[PBE0] rock-salt tantalum(IV) carbide [Fm-3m]: E_form = -0.7 eV per atom; vs experiment: formation enthalpy -144.1 kJ/mol (compiled thermochemical value)
[r2SCAN-L] B11 AgZr [P4/nmm]: E_form = -0.1 eV per atom
[r2SCAN+rVV10] SmPO4 [P21/c]: E_form = -3.3 eV per atom; vs experiment: formation enthalpy -1966 kJ/mol (monazite, powder, 298.15 K, high temperature drop solution calorimetry)
[r2SCAN meta-GGA] L12 Pt3Y: E_form = -1.1 eV per atom; vs experiment: formation enthalpy -347.6 kJ/mol (direct synthesis calorimetry)
[RPA] trigonal Ca(OH)2 (hydrated lime) [P-3m1], using the r2SCAN-rVV10 relaxed structure: E_form = -2.0 eV per atom; vs experiment: formation enthalpy -2.045 eV/atom (portlandite, 298 K)
[r2SCAN meta-GGA] L12 FePt3 [Pm-3m]: E_form = -0.3 eV per atom; vs experiment: formation enthalpy -82.6 kJ/mol (give or take 0.024)
[DFT (PBEsol)] L12 TaRh3 [Pm-3m]: E_form = -0.6 eV per atom
[r2SCAN meta-GGA] defect chalcopyrite HgGa2S4 [I-4]: E_form = -0.7 eV per atom
[optB88-vdW] CaMgSi [Pnma]: E_form = -0.5 eV per atom
[DFT (PBE)] gamma′-trinickel aluminide: E_form = -0.4 eV per atom; vs experiment: formation enthalpy -153 kJ/mol, or -0.397 eV/atom (298 K, Knudsen effusion mass spectrometry)
[r2SCAN+rVV10] AuCu3-type In3Yb: E_form = -0.5 eV per atom
[HSE06+D3] half-Heusler titanium nickel stannide: E_form = -0.6 eV per atom